First-principles data

Formula; Symmetry; Functional; Remark; Result; measured
kagome potassium vanadium antimonide; -; r²SCAN+rVV10; -; "largest local moment 1.18 μ_B; magnitude of the spin polarization at the Fermi level 32 %"; -
scheelite-type thallium pertechnetate; -; DFT-HSE06; -; calculated band gap 2.83 eV; -
zinc thiogallate; #121; DFT-r2SCAN; -; atomic volume 20.8 A^3/atom; -
PbBrCl3; #14; r²SCAN+rVV10; -; net spin moment 0.00 μ_B/atom; -
sodium bismuthate(V); #63; DFT-r2SCAN; -; formation energy per atom -1.23 eV per atom; -
thallium antimony sulfide; #166; DFT-PBE; -; net spin moment 0.00 μ_B/atom; -
LiDyTi2O6; #31; DFT-r2SCAN; -; formation energy per atom -3.35 eV per atom; -
ordered CaMg0.5Cd0.5; #123; phonons alone in PBEsol, at 300 K; -; 300 K mean free path of conduction electrons 9.4 nm; -
HoCuSnCl6; #146; r²SCANh; -; mass per unit volume 3.70 g/cm3; -
alpha-cristobalite silicon dioxide; #92; r²SCAN+rVV10; without LO-TO splitting; highest optical phonon frequency at Γ 1181 cm⁻¹; highest zone-centre phonon = 1196 cm⁻¹ (powder, infrared spectroscopy)
Sr2Cu2I; #187; DFT-r2SCAN; -; atomic volume 29.2 A^3/atom; -
rubidium metatitanate; #63; DFT-r2SCAN; -; atomic volume 20.9 A^3/atom; -